When a neutral As vacancy defect (site 5 of 6) in ordered Ga<sub>0.5</sub>Al<sub>0.5</sub>As [P3m1] (36-atom supercell) is calculated with optB86b-vdW (remark: doubtful), the net spin moment of the cell is 0.306 μB and the largest spin moment on one atom is 0.034 μB. When an isolated sheet of Bi1 Sb1 Se3 [R3m] (1-layer-thick film) is calculated with MS2 (remark: doubtful), the ionization potential is 5.7 eV. When Se1 Sn1 Te1 Zn1(11-20) surface [R3m] (film thickness 6.1 Å) is calculated with GGA-PBE, the surface energy is 0.3 J/m2. When neutral O at an interstitial site in S4 Sn1 Ti1 [P3m1] (24-site supercell, all Δμ = 0 relative to the elemental phases) is calculated with LDA, the formation energy is -1.5 eV. We ran r²SCAN on K2 O7 Pb2 Si2(10-10) surface [P-3] (film thickness 14.9 Å) (remark: doubtful: it includes the strain energy of another functional's geometry) and found that its surface energy is 0.6 J/m2. We ran PBE+D3(BJ) on 2H-tantalum disulfide and found that its formation energy is -1.2 eV/atom. Measurements on it find a formation enthalpy of -354 kJ/mol (powder, Kubaschewski's thermochemical tables). When an isolated sheet of tin dioxide (SnO<sub>2</sub>) is calculated with r²SCAN, the electron affinity is 5.3 eV. We ran GGA-PBE on α-lithium gallate(11-20) surface (film thickness 7.3 Å) (remark: doubtful: it includes the strain energy of another functional's geometry) and found that its surface energy is 1.5 J/m2. When silicon-II(110) surface (film thickness 21.9 Å) is calculated with WC, the density of states within about 0.2 eV of the Fermi level is 0.387 states/eV per atom. We ran GGA-PBEsol on a (0001) surface slab of ruthenium (Ru) (~9 Å thick, outermost Ru replaced by Rh) and found that its work function is 5.4 eV. We ran GGA-PBEsol on C2 Hf2 N1 Nb2 P1 [I4/mmm] and found that its bulk modulus is 244 GPa. When S substituting for N (site 4 of 6) in In4GaAlN6 [P3m1] (1 in 18) is calculated with GGA-PBEsol, the lattice constant a is 3.428 Å, the lattice constant c is 16.96 Å, the mean distance from the doped site to its 4 nearest neighbours is 2.418 Å and the change in volume per atom is 3.195 %.